Simulation summary

Mg2SnBr6, neutral Mg vacancy in a sheet, 27-atom cell
functional: DFT (PBE)
E_vac − E_VBM: 6.40 eV

orthorhombic Mg1 O2 Zn1 (Pmmn), (010) surface, 6.4 Å thick
functional: HSE06@PBE
E_vac − E_VBM: 6.55 eV

Mg1 S3 Zn2, (010)-oriented slab, t_film ≈ 12 Å, surface ∥ parent {110}_cubic, outermost S → Te
functional: r2SCAN meta-GGA
E_vac − E_VBM: 4.71 eV

3R-molybdenum disulphide, 2D sheet, 2-layer
functional: DFT-LDA
remark: doubtful
E_vac − E_VBM: 5.63 eV
lab value: MoS2 (2H monolayer, P63/mmc): ionisation energy = 6.02 eV (monolayer, UPS)

orthorhombic Au1 O2 Rb1 (Cmcm), (100) surface, 11.8 Å thick
functional: DFT (PBEsol)
E_vac − E_VBM: 3.71 eV

rhombohedral C1 La1 Lu1 O1 (R3m), (11-20) surface, 5.3 Å thick
functional: DFT (PBEsol)
E_vac − E_VBM: 2.63 eV

B1 rubidium chloride, (001) surface, 9.8 Å thick
functional: DFT-LDA
E_vac − E_VBM: 6.21 eV

CsCl-type cesium hydride, (110) surface, 16.3 Å thick
functional: DFT (PBE)
E_vac − E_VBM: 2.87 eV

zinc metagermanate ilmenite, (11-20) surface, 5.0 Å thick
functional: DFT (PBEsol)
E_vac − E_VBM: 7.09 eV

trigonal Ge1 Si5 (P3m1), (11-20) surface, 3.9 Å layer with hydrogen surface passivation
functional: HSE06@PBE
E_vac − E_VBM: 5.49 eV

molybdenum ditelluride, neutral V_Te defect in a sheet, periodic cell with 36 atoms
functional: HSE06 hybrid DFT
remark: doubtful
E_vac − E_VBM: 5.22 eV

MgSe, (11-20) film, about 8 Å thick, with Te for the outermost Se
functional: r2SCAN+rVV10
E_vac − E_VBM: 6.35 eV

tetragonal niobium phosphide (I41md), (110) surface, 8.2 Å thick
functional: r2SCAN meta-GGA
E_vac − E_VBM: 3.95 eV

4H-tin(IV) sulfide, 2D sheet, 4-layer
functional: HSE06@PBE
remark: doubtful
E_vac − E_VBM: 7.15 eV
lab value: SnS2 (P-3m1): ionisation energy = 6.54 eV

trigonal C1 In2 S1 (P3m1), (11-20) surface, 7.6 Å thick
functional: HSE06+D4
E_vac − E_VBM: 5.30 eV

tetragonal Hf1 O6 Sn1 Sr2 (I4/m), (100) surface, 11.3 Å thick
functional: r2SCAN+D3(BJ)
E_vac − E_VBM: 6.33 eV

orthorhombic C1 Ge4 Si5 (Imm2), (100) surface, 7.5 Å thick
functional: DFT (PBE)
E_vac − E_VBM: 4.69 eV

zinc-blende SiGe (F-43m), (110) surface, 9.9 Å film, hydrogen-capped
functional: WC
E_vac − E_VBM: 4.50 eV

tetragonal I1 Li1 O4 (I41/a), 2D sheet, 2-layer
functional: PBEsol+D3(BJ)
E_vac − E_VBM: 8.32 eV

monoclinic In4 O3 Te3 (Cm), (010) surface, 6.3 Å thick
functional: r2SCAN meta-GGA
E_vac − E_VBM: 5.68 eV

Ga2TeSe (P3m1), sheet, 2 layers
functional: revPBE+D3(BJ)
E_vac − E_VBM: 4.69 eV

Al1 Ga1 N2, (100)-oriented slab, ~10 Å thick ({11-20} of the parent hexagonal lattice)
functional: HSE06@PBE
E_vac − E_VBM: 6.77 eV

rhombohedral Cd1 S2 Zn1 (R3m), (11-20) surface, 7.9 Å thick
functional: PBE+D3(BJ)
E_vac − E_VBM: 6.04 eV

trigonal Al1 Ga1 Te2 (P3m1), 2D sheet, 1-layer
functional: PBE+D3(BJ)
remark: doubtful
E_vac − E_VBM: 5.12 eV